Computed values

1. HfPdSe4 in P2/m: rVV10 volume per atom 23.7 Å³ per atom
2. Fe2Co2PtNi in P4mm, (001) biaxial strain, ε = +3.6%: SevenNet-0 (machine-learned potential) volume per atom 12.2 Å³ per atom
3. WReO6 in P4/mmm, pressurized to 5 GPa: vdW-DF-cx volume per atom 13.3 Å³ per atom
4. TiHfGe2Si2 in C2: PET-OMat-S (machine-learned potential) volume per atom 16.2 Å³ per atom
5. ZnGeN2 in Ima2: PET-OMat-S (machine-learned potential) volume per atom 13.8 Å³ per atom; vs measured: ZnGeN2 (Pna21): volume 11.40 Å³/atom (diffraction)
6. ZnSnO2 in Pm: PET-OMat-S (machine-learned potential) volume per atom 16.2 Å³ per atom
7. zinc-blende ZnO, (111) biaxial strain, ε = +3%: BLYP volume per atom 13.3 Å³ per atom; vs measured: unstrained ZnO (P63mc): volume 11.90 Å³/atom (293 K, diffraction)
8. AsTe3 in R3m: DFT (PBEsol) volume per atom 27.5 Å³ per atom
9. AlAgCu in Imma: EAM (force field) volume per atom 16.1 Å³ per atom
10. NaBiSe2 in Fd-3m: PET-OMat-S (machine-learned potential) volume per atom 27.5 Å³ per atom
11. Al4TeSe2S in P3m1: PET-MAD-S 1.6+D3(BJ) (machine-learned potential) volume per atom 25.4 Å³ per atom
12. S in P3121: DFT (PBE) (remark: doubtful) volume per atom 32.3 Å³ per atom; vs measured: S (Fddd): volume 25.52 Å³/atom (diffraction)
13. TiCrC2 in R-3m, ε_[0001] = -1.2%, uniaxial: PET-OMat-S (machine-learned potential) volume per atom 9.2 Å³ per atom
14. MoTi2Al in Fm-3m: PET-OMat-S (machine-learned potential) volume per atom 16.0 Å³ per atom
15. In2SeS in R3m, pressurized to 6 GPa: optB88-vdW volume per atom 25.5 Å³ per atom
16. L12 TaIr3: MS2 volume per atom 14.6 Å³ per atom; vs measured: volume 14.70 Å³/atom (diffraction)
17. SnP in P63/mmc, initial structure: NiAs type: PET-OMat-S (machine-learned potential) volume per atom 22.3 Å³ per atom
18. CaLaFeTiO6 in F-43m: DFT (PBEsol) (remark: doubtful) volume per atom 10.9 Å³ per atom
19. CdZnO2 in P3m1, -1.5% biaxial strain in the (0001) plane: PET-MAD-S 1.6 (machine-learned potential) volume per atom 13.7 Å³ per atom
20. alpha-quartz SiO2 in P3221, +2% biaxial strain in the (0001) plane: DFT (LDA) volume per atom 12.1 Å³ per atom; vs measured: unstrained SiO2 (P3121): volume 12.62 Å³/atom (diffraction)
21. V3Si in Fm-3m: SevenNet-l3i5 (machine-learned potential) volume per atom 13.0 Å³ per atom; vs measured: V3Si (Pm-3n): volume 13.03 Å³/atom (diffraction)
22. Hf3TiO8 in I-42m, +1.2% uniaxial strain along [110]: DFT (r2SCAN) volume per atom 10.8 Å³ per atom
23. NaNiHf2F11 in C2/m: PBE+U volume per atom 14.3 Å³ per atom
24. In3B3P5As in P3m1: MACE-MPA-0 (machine-learned potential) volume per atom 18.9 Å³ per atom